Calculated properties

B1WC run on Pb4HfZr3S12 (space group Pm) finished: calculated band gap = 2.2 eV
r2SCAN+D3(BJ) run on C12H16CdN2S8 (space group C2/m) finished: volume = 14 Å³/atom
r2SCAN+D3(BJ) run on carbon diselenide (space group Cmce), at 4 gigapascals finished: lattice constant a = 5.860 Å, lattice constant b = 5.335 Å, lattice constant c = 8.581 Å, density = 4.208 g/cm³, mean distance to the nearest neighbour = 1.690 Å
LAK run on PdCu2Al (space group P4/mmm) (remark: doubtful: it includes the strain energy of another functional's geometry) finished: formation energy = -0.3 eV/atom
r²SCAN run on Ti3Pd5 (space group P4/mmm), ε_[100] = +2.4%, uniaxial finished: density of states within about 0.2 eV of the Fermi level = 0.649 states/eV per atom, energy relative to the unstrained cell = 1.488 meV/atom, uniaxial stress, positive in tension = 1.089 GPa
rev-vdW-DF2 run on Pb2ZnO2Cl2 (space group C2/m) finished: hole mass (harmonic mean over directions) = 1.064 m_e
HSE03 run on cesium cobalt trichloride (space group P63/mmc) finished: largest spin moment on one atom = 2.670 μB [measured: ordered moment = 3.11 μB (for Co, extrapolated to 0 K, by neutron diffraction, on a single crystal)]
GGA-PBEsol run on TaNbAs2 (space group Cm) finished: formation energy = -0.4 eV/atom